crystal & space group & system & method & remark & result & observed \\
\hline
HgMnS2 & #12 & - & r²SCAN & - & largest atomic moment 4.34 μB; magnetisation 0.00 T; lead of parallel spins over the best other order -25 meV per magnetic atom & - \\
Sc2Re & P-3 & - & r²SCAN & the magnetic order is undecided & net moment 0.20 μB per atom & - \\
FeGa2Ir3Mn6 & #119 & - & r²SCAN & - & density 11.10 g/cm³; cohesive energy 4.65 eV/atom; states at Fermi level 0.451 per eV per atom & - \\
FeGa7Mn2N10 & #115 & - & r²SCAN & the magnetic order is undecided & net moment 0.15 μB per atom & - \\
NO2ScZr & #73 & - & r²SCAN+rVV10 & - & net moment 0.00 μB per atom & - \\
TeO2 (tellurium dioxide) & #62 & (001) surface plane & r²SCAN+D4 & - & ionization potential 6.78 eV & - \\
Gd3InO6 & R-3 & - & r²SCAN & - & computed band gap 3.88 eV & - \\
TiTaF7 & Cm & - & r²SCAN+U+rVV10 & - & largest atomic moment 1.25 μB; magnetisation 0.00 T & - \\
SrCa3Pb2Sn2Po6Te2 & Fmmm & - & HSE06 with spin-orbit coupling & - & band gap by HSE06 with spin-orbit coupling 0.00 eV; inversion energy by HSE06 (negative if inverted) -0.63 eV & - \\
CoNi2Ge2 & Pnma & - & r²SCAN & - & largest atomic moment 0.70 μB; magnetisation 0.04 T; size of the spin polarisation at Fermi level 21 % & - \\
AsBaCr(001) surface & #129 & - & r²SCAN+rVV10 & - & surface energy 0.34 J/m² & - \\
Lu2MgTaO5N & P21 & - & r²SCANh & - & computed least direct gap 5.06 eV; computed band gap with spin-orbit coupling 4.95 eV; energy above competing phases 53 meV/atom & - \\
K2Na2Tc2O3(PO4)2 & R32 & - & HSE06 & - & computed least direct gap 3.09 eV; density 3.34 g/cm³; energy above competing phases 47 meV/atom & - \\
AlPtY2 & #38 & - & r²SCAN & - & bulk modulus 79 GPa & - \\
FeMoO3 & #161 & - & r²SCAN+U & - & density 5.96 g/cm³; energy above competing phases 27 meV/atom & - \\
LiBO2 (lithium metaborate) & #29 & - & GW (G₀W₀@r²SCAN) & - & computed band gap 11.63 eV & LiBO2 (P21/c): optical gap = 7.56 eV (vacuum-UV transmission cutoff) \\
Ca2CuO14Os4Y & #5 & - & r²SCAN+U & - & energy of formation -1.95 eV per atom & - \\
RbNaO & P4/nmm & - & r²SCAN & - & bulk modulus 40 GPa & - \\
Ir4Mn3Ti & #65 & - & r²SCAN & - & self-consistent anisotropy field in r2SCAN 8.9 T; self-consistent magnetic hardness κ in r2SCAN 3.62; self-consistent bound on the energy product in r2SCAN 23 kJ/m³; magnetisation μ0M in r2SCAN 0.34 T & - \\
Co5SiP2 & Pbam & - & r²SCAN+rVV10 & - & density 7.40 g/cm³; energy above competing phases 214 meV/atom; cohesive energy 4.87 eV/atom; states at Fermi level 0.38 per eV per atom & - \\
CO2Si2 & #4 & - & r²SCAN+rVV10 & - & computed band gap 2.47 eV & - \\
GeBr4 (germanium tetrabromide) & #2 & spin polarisation off & r²SCAN+rVV10 & - & density 3.88 g/cm³; cohesive energy 2.66 eV/atom & - \\
AuFeSe3Zn & #18 & - & r²SCAN+rVV10 & - & energy of formation -0.40 eV per atom & - \\
CrF5Sc & #15 & - & r²SCAN+U & - & volume 14.8 Å³ per atom & - \\
NaCu3MnTeO6 & C2 & - & r²SCAN+U & - & computed least direct gap 1.04 eV & - \\
K2O3Zn & #36 & - & r²SCAN & - & volume 17.6 Å³ per atom & - \\
Hf7Si & #229 & - & r²SCAN & - & largest atomic moment 0.55 μB; magnetisation 0.00 T; size of the spin polarisation at Fermi level 0.00 %; lead of parallel spins over the best other order -11 meV per magnetic atom & - \\
Fe5LaP3(102) surface & #62 & - & r²SCAN & - & surface energy 1.32 J/m² & - \\
As2GePd & #60 & spin polarisation off & r²SCAN+rVV10 & - & volume 19.0 Å³ per atom & - \\
VPd3S & Cc & double counting: fixed, bands: pbesol, kelvin: 600 & PBEsol+DMFT at 600 K with a fixed double counting, paramagnetic & - & paramagnet's gap by DMFT 0.0 eV; paramagnet's largest lasting local moment along one axis by DMFT 2.10 μB; largest instantaneous local moment along one axis by DMFT 2.65 μB & - \\
FeGa(101) surface & #123 & - & r²SCAN & - & surface energy 1.16 J/m² & - \\
NiIn4C2 & C2/m & - & r²SCAN & - & density 6.65 g/cm³; energy above competing phases 52 meV/atom; cohesive energy 4.25 eV/atom; states at Fermi level 0.32 per eV per atom & - \\